Computed values

crystal & symmetry & case & theory & remark & result & measured \\
\hline
rhombohedral RbLaS2 & R-3m & neutral La antisite on the Rb site, under -2% of biaxial strain in the (0001) plane, 28-atom cell & HSE06 hybrid DFT & doubtful & total magnetization of the cell 2 μ_B & - \\
GeSi$_{3}$ & R3m & - & HSEsol & - & calculated largest energy gap near the Fermi level 1.117 eV; calculated highest occupied to lowest unoccupied eigenvalue gap 1.117 eV & - \\
(11-20)-oriented ZnMgO$_{2}$ surface & P3m1 & film 4.9 angstroms in thickness & DFT (PBE) & doubtful: it includes the strain energy of another functional's geometry & γ$_{surf}$ 1.4 J/m2 & - \\
GaIn$_{3}$Se$_{4}$ & P3m1 & neutral Ga interstitial, 32 atoms per supercell, pure elements as reference & PBE+D3(BJ) & doubtful & formation enthalpy 1.1 eV & - \\
SiAl$_{7}$ & P4/mmm & - & r2SCAN meta-GGA & - & DOS near E$_{F}$ (about ±0.4 eV) 0.385 states/eV per atom & - \\
MoWGe$_{2}$Si$_{2}$ & C2/m & - & r2SCAN meta-GGA & - & DOS near E$_{F}$ (about ±0.4 eV) 0.143 states/eV per atom & - \\
MoTaSe$_{3}$Te & P3m1 & Sb substituting for Te, site fraction 1/4 & rSCAN & doubtful: it includes the strain energy of another functional's geometry & substitution energy 0.8 eV & - \\
chromium diantimonide (CrSb$_{2}$) & Pnnm & Si substituting for Sb, site fraction 1/16 & DFT (PBE) & not the ground state & substitution energy 0.6 eV & - \\
AlLiAs$_{2}$O$_{7}$ & C2 & - & DFT (PBE) & - & a 6.680 angstrom; lattice constant b 8.133 angstrom; c 4.708 angstrom & a = 6.583, b = 8.007, c = 4.635 Å (single crystal, 293 K, single-crystal X-ray diffraction, on the paper's own axes) \\
(001)-oriented GaAu surface & Pnma & film 12.9 angstroms in thickness & PBE+D4 & - & electron work function 4.2 eV & - \\
monoclinic Mg6SeSTe4 & C2/m, no. 12 & - & PET-MAD-S 1.6 (machine-learned potential) & - & volume per atom 24 Å^3/atom & - \\
GaAl5AsP5 & Pmm2 & neutral P-on-Al antisite (next to 1 As and 3 P), 24-atom cell & PBE+D3(BJ) & doubtful & total magnetization of the cell 0.000 μ_B & - \\
rhombohedral antimony telluride & - & neutral Te-on-Sb antisite, calculated in a cell of 35 atoms & r²SCAN+D3(BJ) & - & calculated highest occupied to lowest unoccupied eigenvalue gap 0.000 eV & - \\
D019 Ni$_{3}$Zr & - & neutral Zr-on-Ni antisite, calculated in a cell of 24 atoms & DFT-LDA & - & DOS near E$_{F}$ (about ±0.4 eV) 0.549 states/eV per atom & - \\
BiSc$_{3}$Sb$_{4}$Se$_{4}$Te$_{8}$ & - & 2D sheet & DFT (PBE) & doubtful & electron affinity (EA) 4.5 eV & - \\
In$_{2}$AlGaZn$_{2}$O$_{8}$ & R3m & - & MACE-MPA-0+D3(BJ) (machine-learned potential) & - & formation energy -2.0 eV atom⁻¹ & - \\
InSc$_{2}$AlN$_{4}$ & I4/mmm & - & DFT (PBEsol) & - & volume per atom 11 Å^3/atom & - \\
molybdenum diselenide (MoSe$_{2}$) & - & P substituting for Se in a sheet, with 4.17% phosphorus & DFT (PBEsol) & doubtful & electron work function 5.4 eV & - \\
niobium diselenide (NbSe$_{2}$) & P6$_{3}$/mmc & - & PBE+D3(BJ) & - & DOS near E$_{F}$ (about ±0.2 eV) 0.859 states/eV per atom & - \\
Co$_{6}$Ru & C2/m & - & r2SCAN meta-GGA & - & DOS near E$_{F}$ (about ±0.4 eV) 0.787 states/eV per atom; spin polarisation in the vicinity of the Fermi level -48.20 %; maximum site-projected spin moment 1.960 μ_B & - \\
(100)-oriented Al$_{5}$P$_{3}$As$_{2}$ surface & Imm2 & film 7.9 angstroms in thickness & HSE06@PBE & - & calculated minimum vertical band gap 2.086 eV & - \\
InSbSeTe$_{2}$ & R3m & - & PBE+D3(BJ) & - & volume per atom 29 Å^3/atom & - \\
(001)-oriented NbTi$_{2}$CN$_{2}$ surface & Immm & film 13.7 angstroms in thickness & DFT (PBEsol) & - & electron work function 3.3 eV & - \\
SrLa & P-6m2 & - & DFT (PBE) & - & volume per atom 44 Å^3/atom & - \\